GaInN2 [P-4m2, #115], neutral N antisite on the Ga site, 32-atom cell, from the pure elements | DFT-PBEsol | formation energy 6.6 eV
6R-CaSi2 [R-3m, #166], In-for-Si substitution (site 1 of 2), 1 in 16 | DFT-r2SCAN | density of states within about 0.4 eV of the Fermi level 0.130 states/eV per atom
Sb4Se3SI4 [Pm, #6] | PBE+D3 | energy of mixing from SbSeI and SbSI in the Pnma structure 1.775 meV/atom
AlSe, nanosheet | LAK | electron affinity 3.5 eV
Al3CoRu2 [Cmmm, #65], (100) surface, 8.3 Å film | DFT-PBE (remark: doubtful: it includes the strain energy of another functional's geometry) | surface energy 2.2 J/m²
PtCoFe2 [Cmcm, #63], (001) surface, 6.1 Å film | DFT-r2SCAN | density of states within about 0.2 eV of the Fermi level 0.439 states/eV per atom | spin polarisation near the Fermi level -48.45 % | largest spin moment on one atom 3.294 μB
SiAl7 [P4/mmm, #123], Hg-for-Si substitution, 1 in 8 | MACE-MPA-0 (machine-learned potential) | substitution energy 0.3 eV
t-HfO2, neutral Hf self-interstitial, 24-atom cell, Hf-rich | MACE-MPA-0 (machine-learned potential) | formation energy 6.2 eV
MoWS4 [Cm], sheet, 2 layers | PBE+D3(BJ) (remark: doubtful) | mean electron effective mass 0.75 electron masses
Mo3CrN4 [P-6m2], C substituting for N (next to 6 Mo), 1 in 16 | DFT-PBE (remark: doubtful) | substitution energy 0.3 eV
α-GeTe [R3m, #160] | MACE-MPA-0 (machine-learned potential) | volume 29 Å³ per atom [expt.: GeTe (Fm-3m): volume = 27.16 Å³/atom (diffraction)]
w-BN [P63mc, #186], neutral interstitial Li atom, under +1.5% of biaxial strain in the (0001) plane, 36-atom cell, B-rich | SCAN (remark: doubtful: it includes the strain energy of another functional's geometry) | formation energy 7.9 eV
Cr2PAs [Pmn21, #31], (100) surface, 4.7 Å film | DFT-PBE (remark: doubtful) | density of states within about 0.2 eV of the Fermi level 0.513 states/eV per atom
CdMgSc6C2 [Fm-3m, #225], Ga-for-Mg substitution, 1 in 4 | DFT-PBEsol | lattice constant a 9.053 Å | mean distance from the doped site to its 12 nearest neighbours 3.127 Å | change in volume per atom -1.215 %
AlNiRuTa [P4mm, #99], (110) surface, 6.4 Å film | DFT-PBEsol (remark: doubtful: it includes the strain energy of another functional's geometry) | surface energy 2.2 J/m²
SnAg3 [R-3m, #166] | DFT-r2SCAN | volume 19 Å³ per atom [expt.: SnAg3 (Pmmn): volume = 18.49 Å³/atom (diffraction)]
CdMgS2 [R-3m, #166], neutral Mg monovacancy, 28-atom cell, from the pure elements | DFT-PBE | formation energy 4.7 eV
RbCs3O2 [R-3m, #166] | DFT-PBEsol | calculated band gap 0.7 eV
FeSi-type RuSi [P213, #198], Fe-for-Ru substitution, 12.5% Fe | DFT-PBE | lattice constant a 4.704 Å | mean distance from the doped site to its 13 nearest neighbours 2.661 Å | change in volume per atom -1.946 %
NiCoBr4 [C2/m, #12], nanosheet, 2 layers | HSEsol | calculated band gap 2.6 eV
β-CaGe2, neutral Ca self-interstitial, 24-atom cell, Ca-rich | PBE+D3 (remark: doubtful: it includes the strain energy of another functional's geometry) | formation energy 1.8 eV
thortveitite-type Cd2As2O7 [C2/m], (110) surface, 5.6 Å film | DFT-PBEsol | ionization potential 7.5 eV
Zr5Te4 [I4/m, #87], (110) surface, 22.8 Å film | DFT-PBEsol | surface energy 0.6 J/m²
CrMoC2 [P-3m1, #164], (10-10) surface, 9.7 Å film | DFT-PBEsol (remark: doubtful) | surface energy 2.5 J/m²